Calculated properties

At the r2SCAN level, a (110) slab of Ca2BiAs (P4/mmm, No. 123) (t_film = 5.0 Å) shows an average nearest-neighbor distance of 3.026 Å, a height difference between the highest and lowest nuclei in the film of 2.949 Å and a minimum distance between any two atoms of 3.011 Å. According to HISS, a (010) slab of V5Mo (C2/m, No. 12) (t_film = 8.5 Å) has a mean density of states in a window of roughly ±0.2 eV centred on E_F of 0.842 states/eV per atom. According to HSE06, a neutral scandium vacancy defect in ScZn2SbO6 (R3, No. 146) (supercell of 40 atoms) has a computed largest gap near E_F of 3.095 eV, a computed HOMO-LUMO gap of 0.362 eV, a total magnetic moment per cell of 3 μB and a maximum atom-resolved spin moment of 0.453 μB. At the vdW-DF2 level, neutral antisite copper on the nickel sublattice (site 2 of 2) in Ni2CuAl3 (P2_1/m, No. 11) (24-atom cell, μ_i = μ_i(pure element)) (remark: doubtful: it includes the strain energy of another functional's geometry) shows a defect formation enthalpy ΔH_f of 1.2 eV. According to PBEsol, a (110) slab of TiV2Mo (Fm-3m, No. 225) (t_film = 6.5 Å) has a surface formation energy of 2.5 J m⁻². According to r2SCAN-L, substitutional tin on the silicon site (site 2 of 2) in Ca2AgSi3 (Fmmm, No. 69) (1 in every 12 substituted) has a mean density of states in a window of roughly ±0.4 eV centred on E_F of 0.215 states/eV per atom. At the r2SCAN+rVV10 level, a neutral cadmium vacancy defect (site 4 of 5) in Cd5Zn2STe6 (P1, No. 1) (28-atom cell, μ_i = μ_i(pure element)) (remark: doubtful: it includes the strain energy of another functional's geometry) shows a defect formation enthalpy ΔH_f of 2.8 eV. According to optB88-vdW, Co2ZrSi2 (I4/mmm, No. 139) has a mean density of states in a window of roughly ±0.4 eV centred on E_F of 0.578 states/eV per atom. At the r2SCAN-L level, a neutral interstitial nitrogen atom in Hf3ZrC2Te2 (P3m1, No. 156) (supercell of 32 atoms) shows a mean density of states in a window of roughly ±0.4 eV centred on E_F of 0.263 states/eV per atom. At the optB88-vdW level, substitutional lead on the gallium site in RhPtGa4 (P4/mmm, No. 123) (1 in every 16 substituted) (remark: doubtful: it includes the strain energy of another functional's geometry) shows a substitution energy of 1.4 eV. According to PBEsol, Li4CaSc3 (Cmmm, No. 65) has a ΔE_f of 0.2 eV per atom. According to MS1, a neutral tin vacancy defect (site 1 of 6) in Sn3Si2 (Cm, No. 8) (supercell of 30 atoms) has a mean density of states in a window of roughly ±0.4 eV centred on E_F of 0.226 states/eV per atom. At the PBEsol level, a (101) slab of anatase titanium dioxide (t_film = 7.0 Å) shows an ionization potential (IP) of 7.7 eV. In the lab, it shows an ionisation energy of 8.07 eV ((101) face, photoelectron spectroscopy). According to HSE06+D3(BJ), a nanosheet of ThOPo (P4/nmm, No. 129) (thickness 1 layer) has a CBM effective mass of 0.24 m_0. At the r2SCAN+D3(BJ) level, a (10-10) slab of Mg2PdGa3 (P6_3/mmc, No. 194) (t_film = 13.6 Å) (remark: doubtful: it includes the strain energy of another functional's geometry) shows a surface formation energy of 1.0 J m⁻². At the PBEsol level, the (001) surface of Sn5As4P (I4/mmm) (14.2 Å film) shows a surface formation energy of 0.4 J m⁻². According to PBEsol, a (10-10) slab of URuGa (P-62m, No. 189) (t_film = 11.6 Å) has a mean density of states in a window of roughly ±0.2 eV centred on E_F of 1.834 states/eV per atom, a degree of spin polarisation around E_F of 51.10 % and a maximum atom-resolved spin moment of 1.363 μB. At the PBEsol level, Co2Si3 (P-3m1, No. 164) shows a volume per atom of 12 A^3/atom. According to HSE06, a (10-10) slab of Pt2PdTe6 (P-31m, No. 162) (t_film = 12.1 Å) has a mean density of states in a window of roughly ±0.2 eV centred on E_F of 0.364 states/eV per atom. According to PET-OMat-S (machine-learned potential), MgAgBi (P4/nmm, No. 129) has a volume per atom of 24 A^3/atom. According to N12, a (110) slab of LaIr2Al3 (Cmcm, No. 63) (t_film = 6.2 Å) has a mean density of states in a window of roughly ±0.2 eV centred on E_F of 0.608 states/eV per atom. According to PBEsol0, a neutral tantalum vacancy defect in MgTa2N4 (Cmcm, No. 63) (supercell of 42 atoms) has a maximum atom-resolved spin moment of 0.449 μB. According to optPBE-vdW, the (110) surface of Ta3Nb2W5 (P2/m) (9.5 Å film) (remark: doubtful) has a mean density of states in a window of roughly ±0.2 eV centred on E_F of 0.856 states/eV per atom. At the PBEsol level, a (11-20) slab of Ta4SnC2P (P-6m2, No. 187) (t_film = 6.5 Å) shows a mean density of states in a window of roughly ±0.2 eV centred on E_F of 0.479 states/eV per atom.